Crystal & Symmetry & System & Theory & Remark & Result & measured \\
\hline
YB2C2 & P4/mbm & Sc dopant on an Y site, 1 of 8 replaced & r2SCAN meta-GGA & - & lattice constant a 5.328 Å; lattice constant c 3.548 Å; mean distance from the doped site to its 16 nearest neighbours 2.671 Å; change in volume per atom -1.240 % & - \\
(001)-oriented rock-salt ScSe surface & - & 5.4 Å thick & DFT (PBEsol) & - & work function 3.4 eV & - \\
(110)-oriented CsCl-type FeCo surface & - & 10.0 Å thick & DFT (PBE) & - & density of states within about 0.2 eV of the Fermi level 0.657 states/eV per atom; spin polarisation near the Fermi level -53.26 %; largest spin moment on one atom 2.863 μB & - \\
Os2CsO6 & I41/amd & neutral vacant Cs site, 36-atom supercell, referenced to the pure elements & PET-MAD-S 1.6 (machine-learned potential) & - & formation energy 3.7 eV & - \\
(010)-oriented SnSiO4 surface & Pc & 5.3 Å thick & HSE06@PBE & - & ionization potential 9.6 eV & - \\
Tl2Au & I4/mcm & neutral vacant Au site, supercell of 24 atoms & RPBE+D3 & - & density of states within about 0.4 eV of the Fermi level 0.452 states/eV per atom & - \\
AlLaO3 & Imma & Sn dopant on an Al site, 1 of 8 replaced & optB86b-vdW & doubtful: it includes the strain energy of another functional's geometry & substitution energy 7.5 eV & - \\
α-GeSe & - & freestanding sheet, 3L & rev-vdW-DF2 & - & ionization potential 4.7 eV & GeSe (orthorhombic (GeS-type, Pnma)): ionisation energy 5.47 eV (photoemission) \\
monoclinic ZrO2 & P21/c & (010) surface, 5.2 Å film & PET-OMat-S (machine-learned potential) & - & surface energy 2.1 J/m² & ZrO2 (monoclinic, P21/c): mean surface energy 1.9 J/m² (surface enthalpy, derived from experimental data) \\
ThCr2Si2-type Pd2LaAs2 & - & - & DFT (PBE) & - & density of states within about 0.2 eV of the Fermi level 0.293 states/eV per atom & - \\
(010)-oriented HgCdMg2Te4 surface & Cm & 4.7 Å thick & DFT (PBE) & - & ionization potential 5.6 eV & - \\
MoRu & P-6m2 & (11-20) surface, 12.3 Å film & PET-OMat-S (machine-learned potential) & - & surface energy 2.6 J/m² & - \\
In3Al6CN8 & P1 & far pair & PBE+D3(BJ) & doubtful: it includes the strain energy of another functional's geometry & interaction energy of the pair (negative for attraction) 0.004 eV & - \\
Si2CGe & R3m & As dopant on a C site, 1 of 7 replaced & RPBE & - & density of states within about 0.4 eV of the Fermi level 0.200 states/eV per atom & - \\
(11-20)-oriented TaSi3C4 surface & P3m1 & 7.9 Å thick & DFT (PBE) & - & work function 4.2 eV & - \\
covellite CuS & P63/mmc & (0001) surface, 13.7 Å film & r2SCAN meta-GGA & doubtful: it includes the strain energy of another functional's geometry & surface energy 0.7 J/m² & - \\
Ga2InP3 & P63mc & neutral vacant Ga site (site 1 of 2), 36-atom supercell, referenced to the pure elements & optB88-vdW & doubtful: it includes the strain energy of another functional's geometry & formation energy 3.6 eV & - \\
α-GeTe & R3m & - & RPBE & - & volume 31 Å³ per atom & GeTe (Fm-3m): volume 26.81 Å³/atom (diffraction) \\
Ni2RuSi6 & Immm & neutral antisite Si on the Ni sublattice, 36-atom supercell, referenced to the pure elements & PET-OMat-S (machine-learned potential) & - & formation energy 2.5 eV & - \\
(110)-oriented zinc-blende InP surface & F-43m & 10.4 Å thick & PBE0@PBE & - & theoretical band gap 2.3 eV & bulk InP (zincblende, F-43m): band gap 1.34 eV (300 K, direct) \\
fcc Ti & - & - & DFT (PBEsol) & - & volume 17 Å³ per atom & Ti (P63/mmc): volume 17.66 Å³/atom (diffraction) \\
InAlSb2 & R3m & - & DFT (PBEsol) & - & volume 32 Å³ per atom & - \\
ZnTe & - & film, in (10-10) orientation,, about 7 Å thick, with oxygen in place of the outermost tellurium & DFT (PBEsol) & - & mean distance to the nearest neighbour 2.135 Å; height between the outermost atoms 3.143 Å; distance from a replaced site to the nearest atom of the rest of the film 1.870 Å & - \\
PtSnS4 & P-3m1 & I dopant on a S site (next to 3 Pt), 1 of 16 replaced & PBE+D3(BJ) & doubtful: the moment doesn't fit the electron count, so bands are partly filled on this k-mesh & net spin moment of the cell 0.629 μB; largest spin moment on one atom 0.080 μB & - \\
Zr2N & P42/mnm & (001) surface, 6.6 Å film & DFT (PBEsol) & - & surface energy 2.4 J/m² & - \\
Sn2MgGeO4 & Pm & - & DFT-LDA & - & mean electron effective mass 0.36 electron masses & - \\
NiPtCoFe & Pmmm & Ag dopant on a Co site, 1 of 8 replaced & MACE-MPA-0 (machine-learned potential) & - & substitution energy 0.9 eV & - \\
Mg3Sc & Pm-3m & (111) surface, 7.8 Å film & DFT (PBEsol) & - & mean distance to the nearest neighbour 3.135 Å; distance between the film's outermost nuclei 5.147 Å; shortest distance between two atoms 3.128 Å & - \\
AlCr2 & - & film, in (110) orientation,, approximately 8 Å thick & r2SCAN meta-GGA & doubtful & density of states within about 0.2 eV of the Fermi level 0.581 states/eV per atom & - \\
(010)-oriented LiNaSb2Se4 surface & Cm & 14.3 Å thick & DFT-LDA & - & electron affinity 4.6 eV & - \\
SnGeSe2 & Pmc21 & freestanding sheet, 3L & rSCAN & - & theoretical band gap 0.7 eV & - \\
TaWMo & I4mm & (100) surface, 4.8 Å film & DFT (PBEsol) & - & density of states within about 0.2 eV of the Fermi level 1.198 states/eV per atom & - \\